Computed values

Compound  Symmetry  Functional  Result  lab value
LiAlH4  Cmmm  r2SCAN  computed VBM–CBM gap 3.1 eV  -
Al2Cl2Te4Zr  No. 164  r2SCAN+D4  ΔEf -1.1 eV atom⁻¹  -
FeSe2Tl  No. 119  r2SCAN  volumetric mass density 6.76 g/cc; signed distance to the hull of all other phases (positive above) 56 meV/atom; cohesive energy 3.38 eV atom⁻¹  -
Re2TiV  No. 225  r2SCAN, at 300 K with vibrations  equilibrium volume at room temperature (r2SCAN + phonons) 14.41 Å³/atom  -
Sr2RuH6  Fm-3m  HSE06  computed VBM–CBM gap 3.6 eV  -
CaIr2Si2  No. 139  r2SCAN  volumetric mass density 9.59 g/cc; signed distance to the hull of all other phases (positive above) -115 meV/atom; DOS(EF) 0.25 per eV per atom  -
CaTcH8  I4mm  r2SCAN  volumetric mass density 2.78 g/cc; signed distance to the hull of all other phases (positive above) 84 meV/atom; cohesive energy 2.86 eV atom⁻¹  -
AsHgK  No. 63  r2SCAN+rVV10  lowest Γ-point optical vibrational wavenumber 27 1/cm; highest zone-centre phonon wavenumber with the longitudinal-optical (LO) correction 245 1/cm  -
KZn2As2  I4/mmm  PBEsol  intrinsic resistivity at 300 K 37 micro-ohm cm  -
CNS2Sc  No. 11  r2SCAN+rVV10  signed distance to the hull of all other phases (positive above) 175 meV/atom  -
YHg3  P63/mmc  r2SCAN  ΔEf -0.4 eV atom⁻¹  -
CuKS3Zr  No. 63  r2SCAN+rVV10  lowest Γ-point optical vibrational wavenumber 66 1/cm; highest zone-centre phonon wavenumber with the longitudinal-optical (LO) correction 344 1/cm; average frequency ω_avg of the polar lattice vibrations 103 1/cm  -
SnS  Cmc21  r2SCAN+rVV10  magnetization M 0.0 μ_B/atom  -
N2RuTh2  No. 139  PBEsol  V/N 16 Å³/atom  -
AsKSr  No. 129  r2SCAN+rVV10  ΔEf -1.0 eV atom⁻¹  -
hexagonal K3Sb  -  r2SCAN+rVV10  ΔEf -0.6 eV atom⁻¹  formation enthalpy -0.47 eV/atom (298 K, thermochemical tables)